Calculated properties

* AlInN2 (R3m), biaxially strained by -1% in the (0001) plane: PET-OMAD-S (machine-learned potential) energy relative to the unstrained cell 2.675 meV/atom, mean in-plane stress, positive in tension -3.348 GPa
* CsCl-type LiPd (Pm-3m): DFT-LDA volume 12 Å³/atom [experimental value: volume 13.19 Å³/atom (diffraction)]
* SnGe6Si3 (Cm): DFT (PBEsol) formation energy 0.0 eV/atom
* MoVSe4 (P-6m2), fixed MoVS4 cell: PBE+D3(BJ) density of states within about 0.2 eV of the Fermi level 0.396 states/eV per atom, spin polarisation near the Fermi level -14.72 %, largest spin moment on one atom 0.461 μB